Computed values

At the HSE06 level, Bi2CdHfO6 (bismuth cadmium hafnium oxide) (No. 7) shows a mean atomic volume of 15 Å³/atom.

At the r2SCAN+rVV10 level, Na4SrSb2 (sodium strontium antimonide) (No. 166) shows a mean atomic volume of 29 Å³/atom.

According to r2SCAN, K4CaZnTe4 (potassium calcium zinc telluride) (No. 23) has a mean atomic volume of 39 Å³/atom.

At the r2SCAN+rVV10 level, thallous selenide (No. 157) shows a mean atomic volume of 31 Å³/atom.

According to r2SCAN, PbLaOF3 (R3m) has a mean atomic volume of 17 Å³/atom.

At the optB86b-vdW level, AgMgInI6 (R3) shows a mean atomic volume of 35 Å³/atom.

At the r2SCAN level, CaPdH2 (calcium palladium hydride) (No. 123) shows a mean atomic volume of 12 Å³/atom.

According to r2SCAN, CFO3RbSn (No. 8) has a mean atomic volume of 18 Å³/atom.

At the r2SCAN level, AlC2NTi2V2 (No. 194) shows a mean atomic volume of 11 Å³/atom.

According to r2SCAN, CN2Sn (No. 33) has a mean atomic volume of 17 Å³/atom.

At the r2SCAN level, the Ra-Ba compound Ra5Ba (No. 65) shows a mean atomic volume of 71 Å³/atom.

According to r2SCAN+rVV10, Cl2O3PoZn2 (No. 33) has a mean atomic volume of 17 Å³/atom.

According to HSE06, cadmium metaniobate (No. 147) has a mean atomic volume of 13 Å³/atom.

At the r2SCAN level, AsCa2Te4Tl (No. 11) shows a mean atomic volume of 32 Å³/atom.

At the r2SCAN level, huntite-type yttrium gallium borate (No. 155) shows a mean atomic volume of 10 Å³/atom.

At the r2SCAN level, Ca13Mg8Te7O42 (Cm) shows a mean atomic volume of 12 Å³/atom.

According to rev-vdW-DF2, tin dichloride difluoride (No. 71) has a mean atomic volume of 24 Å³/atom.

According to r2SCAN+rVV10, SeTeZn2 (No. 122) has a mean atomic volume of 25 Å³/atom.

According to r2SCAN+rVV10, B8 barium monoxide has a mean atomic volume of 21 Å³/atom.

According to PBEsol, ThCu2Si2 (thorium copper silicide) (No. 139) has a mean atomic volume of 16 Å³/atom.

According to r2SCAN+rVV10, BaCa2I6 (barium calcium iodide) (No. 162) has a mean atomic volume of 45 Å³/atom.

In the lab, CuInS2 (I-42d) shows a volume of 21.04 Å³/atom (diffraction). According to r2SCAN, chalcopyrite CuInS2 (I-42d) has a mean atomic volume of 21 Å³/atom.

At the r2SCAN level, Cu6P2Se (No. 139) shows a mean atomic volume of 14 Å³/atom.

According to r2SCAN, ScVB4 (Pmmm) has a mean atomic volume of 9 Å³/atom.